First-principles data

With GGA-PBEsol, we obtain for zinc substituting for cadmium (ZnCd) in ordered Cd0.5Hg0.5S0.5Se0.5 (space group R3m) (substituted fraction x = 1/7) a lattice constant a of 4.215 Å, a lattice constant c of 20.60 Å, a mean distance from the doped site to its 4 nearest neighbours of 2.418 Å and a change in volume per atom of -1.659 %.

With revPBE, we obtain for an ultrathin sheet of FeSe (space group P4/nmm) (2-layer) (remark: doubtful) a density of states within about 0.2 eV of the Fermi level of 0.731 states/eV per atom.

Calculations on neutral selenium on the zinc site (SeZn) (next to 1 Se and 3 Te) in ordered ZnSe0.5Te0.5 (space group P3m1) (36-atom cell, μi = μi(pure element)) with PET-MAD-S 1.6+D3(BJ) (machine-learned potential) yield a formation energy of 3.15 eV.

With HSE06@PBE, we obtain for a (10-10) slab of 4H-SiC (H-passivated thin film, t = 10.7 Å) an electron affinity of 2.03 eV.

With r²SCAN, we obtain for lutetium substituting for yttrium (LuY) in BiYO4 (space group I4_1/amd) (substituted fraction x = 1/4) a substitution energy of 0.31 eV.

Calculations on the (110) surface of TiTaGe2Si2 (space group F222) (8.5 Å film) with GGA-PBEsol yield a work function of 4.26 eV.

Calculations on a sheet of C (space group R-3m) (3 layers) with HSE yield a calculated band gap of 0.00 eV. In experiments on C (graphene, P6/mmm), the band gap is 0.0 eV (monolayer).

Calculations on zirconium substituting for titanium (ZrTi) in WTiCN (space group P3m1) (doped with 25% zirconium) with GGA-PBEsol yield a density of states within about 0.4 eV of the Fermi level of 0.392 states/eV per atom, a spin polarisation near the Fermi level of -4.54 %, a net spin moment of the cell of 2.542 μB and a largest spin moment on one atom of 0.401 μB.

Calculations on Ag with rev-vdW-DF2 (remark: doubtful) yield a density of states within about 0.4 eV of the Fermi level of 0.267 states/eV per atom.

Calculations on a (11-20) slab of wurtzite InAs (4.3 Å slab) with LDA yield an ionization energy of 5.48 eV. In the lab, InAs (F-43m) shows an ionisation energy of 5.31 eV (photothreshold).

With rigid-ion Morse (force field), we obtain for a (010) slab of SnTiO4 (space group Cmmm) (10.1 Å slab) a surface energy of 1.85 J/m2.

With LDA, we obtain for a (100) slab of tetragonal HfO2 (7.1 Å slab) a calculated smallest direct gap of 3.671 eV. Experimentally, bulk HfO2 (monoclinic, P21/c) has a smallest direct gap of 5.61 eV (powder, 300 K, diffuse reflectance).

With GGA-PBEsol, we obtain for a (100) slab of Cu2Sb-type AlMnGe (space group P4/nmm) (3.8 Å slab) a surface energy of 1.65 J/m2.

Calculations on CdZnMg5Se7 (space group Imm2) with r²SCAN (remark: doubtful) yield a hole mass (harmonic mean over directions) of 0.531 m_e.

Calculations on MnFeTe2 (space group P-4m2) with MACE-MPA-0 (machine-learned potential) (remark: doubtful: it includes the strain energy of another functional's geometry) yield a formation energy of -0.09 eV/atom.

With GGA-PBE, we obtain for a (11-20) slab of ordered Ga0.5In0.5N (space group R-3m) (9.5 Å slab) a mean distance to the nearest neighbour of 2.043 Å, a distance between the film's outermost nuclei of 8.578 Å and a shortest distance between two atoms of 1.931 Å.

Calculations on A-type Sc2O3 with GGA-PBE (remark: doubtful: it includes the strain energy of another functional's geometry) yield a formation energy of -3.42 eV/atom. In experiments on Sc2O3 (C-type, Ia-3), the formation enthalpy is -1906 kJ/mol, or -3.951 eV/atom.

Calculations on TiSn2S6 (space group C2/m) with PET-OMat-S+D3(BJ) (machine-learned potential) yield a formation energy of -0.78 eV/atom.

Calculations on CSi3 (space group C2/m) with GFN1-xTB (tight binding) yield a calculated band gap of 0.00 eV.

Calculations on neutral bismuth on the tellurium site (BiTe) in BiTeCl (space group P6_3mc) (biaxial ε∥ = -1%, (0001) plane in the ordered lattice's basis, cell size 24 atoms) with PBE+D3(BJ) yield a mean outward shift of the defect site's first shell of neighbours of -0.028 Å and a largest shift of a host atom of 0.068 Å.

Calculations on a neutral nitrogen vacancy defect (VN) in MoN (space group P6_3/mmc) (32-site supercell) with GGA-PBE yield a density of states within about 0.4 eV of the Fermi level of 0.429 states/eV per atom.

With optB86b-vdW, we obtain for tellurium substituting for antimony (TeSb) in ordered GaAs0.5Sb0.5 (space group P3m1) (substituted fraction x = 1/9) a calculated gap between filled and empty levels of 0.000 eV.

With LDA, we obtain for MgGeO3 (space group C2/m) a mean electron effective mass of 0.31 m_e.

With PBE0@PBE, we obtain for a (10-10) slab of wurtzite ZnS (6.7 Å slab) a calculated smallest direct gap of 4.217 eV. In the lab, bulk ZnS (2H, P63mc) shows a band gap of 3.91 eV (2 K, gap at Gamma).